First-principles data

crystal; symmetry; case; measured; functional; remark; result
Y2WMoGe2C; Cm; -1.5% uniaxial strain along [001]; -; r2SCAN; -; atomic volume 18.0 Å³ per atom
Ca2ScAgS4; P2/m; +2.4% uniaxial strain along [100], other dimensions held; -; HSE06; -; calculated electronic band gap 1.59 eV
CsReCl6; R-3m; at 2 GPa; -; LDA; -; net spin moment 0.25 μB/atom
MgCu2F12; No. 115; -; -; MACE-MPA-0+D3(BJ) (machine-learned potential); doubtful: it relaxed to a cell whose proportions differ from the given one's by over 8%; atomic volume 14.6 Å³ per atom
Hf2Ti2SnS10; No. 12; +1.6% biaxial strain in the (100) plane; -; rev-vdW-DF2; -; "directionally averaged hole effective mass (harmonic mean) 0.683 m0; ΔE vs. the undeformed cell 2.869 meV atom⁻¹; average in-plane stress (tensile positive) 1.456 GPa"
Cs2Cd2PBi; No. 99; on the lattice of Cs2Cd2AsBi; -; r2SCAN; -; calculated electronic band gap 0.00 eV
Mn2Fe3Co2Ni3; No. 123; -; -; PBEsol; -; softest optical mode frequency at q = 0 (negative if unstable) 74.21 cm^-1
UGeSe; I4/mmm; +1.5% uniaxial strain along [001], other dimensions held; -; PBEsol; -; calculated electronic band gap 0.00 eV
Y8Te3; No. 12; -1% biaxial strain in the (100) plane; Y8Te3 (C2/m): a = 31.153, b = 4.07, c = 24.375 Å (296 K, Guinier X-ray powder diffraction, on the paper's own axes); r2SCAN; -; "a 31.47 Å; lattice constant b 4.055 Å; length of lattice vector c 24.22 Å; density 5.567 g/cm3; mean nearest-neighbor separation 3.143 Å; minimum distance from Y to its nearest neighbors 3.089 Å"
AgPt4Zn3; No. 139; -; -; r2SCAN; -; near-Fermi-level density of states (DOS, window half-width ≈ 0.2 eV) 0.253 states/eV per atom
YTaO4; Cmc21; +3% uniaxial strain along [001], other dimensions held; unstrained YTaO4 (phase not stated): optical gap = 5.1 eV (absorbance spectrum); SCAN; -; calculated electronic band gap 3.96 eV
Li2SnGeS4; Cm; -1% biaxial strain in the (100) plane; -; PBEsol; -; calculated minimum direct band gap 1.949 eV
zinc-blende cadmium(II) selenide; No. 216; -; band gap = 1.7 eV (sphalerite, 300 K, direct); GLLB-SC; -; calculated minimum direct band gap 1.371 eV
rhombohedral arsenic; -; +4.5% uniaxial strain along [11-20], other dimensions held; -; MS-B86bl; doubtful: the k-mesh, or the interpolation on it, may be too coarse; near-Fermi-level density of states (DOS, window half-width ≈ 0.2 eV) 0.099 states/eV per atom
V2GaS4; No. 141; -2% uniaxial strain along [110]; -; PBEsol; -; "near-Fermi-level density of states (DOS, window half-width ≈ 0.4 eV) 0.593 states/eV per atom; largest single-site spin moment (m_max) 1.778 μ_B; ΔE vs. the undeformed cell 1.218 meV atom⁻¹; stress along the uniaxial loading direction (positive for tension) -1.412 GPa"
CrGaF6; No. 143; -; -; vdW-DF2; -; net spin moment 0.37 μB/atom
Mg2SeTe; No. 8; Cm order; -; DD-RSH-CAM; -; calculated electronic band gap 3.29 eV
Ba2TiSnO6; No. 225; -; -; r2SCAN; -; heat of formation -2.94 eV per atom
PbSnZnS3; No. 107; -; -; r2SCAN; -; calculated minimum direct band gap 1.294 eV
rutile tin(IV) oxide; -; -0.75% biaxial strain in the (100) plane; -; MACE-MPA-0 (machine-learned potential); -; "ΔE vs. the undeformed cell 1.116 meV atom⁻¹; average in-plane stress (tensile positive) -1.901 GPa"
C18H10F2N2; No. 14; -; -; MVS; doubtful; directionally averaged hole effective mass (harmonic mean) 7.101 m0
Zr3N; P6322; on the lattice of Ti3N; -; PBEsol; -; near-Fermi-level density of states (DOS, window half-width ≈ 0.2 eV) 1.005 states/eV per atom
Hf3SnSe7Te; P3m1; +2.4% biaxial strain in the (0001) plane, other dimensions held; -; SG4; doubtful: the average over energy may be far from the value at the Fermi level itself, and can even change the other way; near-Fermi-level density of states (DOS, window half-width ≈ 0.4 eV) 0.153 states/eV per atom
neptunium dodecaboride (NpB12); No. 225; -; -; r2SCAN; -; net spin moment 0.29 μB/atom
VAu3; No. 221; -; -; PBEsol; -; net spin moment 0.85 μB/atom
Hf4ZrSe8Te2; No. 156; -; -; SCAN; -; calculated electronic band gap 0.00 eV
Zr2VN3; No. 71; +1% uniaxial strain along [100], other dimensions held; -; r2SCAN; -; net spin moment 0.34 μB/atom
Zn3Lu4Ga; No. 123; -; -; PET-OMAD-S (machine-learned potential); -; softest optical mode frequency at q = 0 (negative if unstable) 51.27 cm^-1
Ba2PtCu; R3m; -0.75% biaxial strain in the (0001) plane; -; LDA; -; calculated electronic band gap 0.00 eV
LiHF2; R-3m; -; -; r2SCAN; -; calculated electronic band gap 9.24 eV
Fe13Co2; No. 12; -; -; PBEsol; -; "near-Fermi-level density of states (DOS, window half-width ≈ 0.4 eV) 0.850 states/eV per atom; DOS spin polarization near E_F 22.67 %; largest single-site spin moment (m_max) 2.500 μ_B"
SrNiPdSi; No. 160; -; -; r2SCAN; -; "near-Fermi-level density of states (DOS, window half-width ≈ 0.2 eV) 0.528 states/eV per atom; mean carrier speed at the Fermi energy 6.069 10⁵ m/s"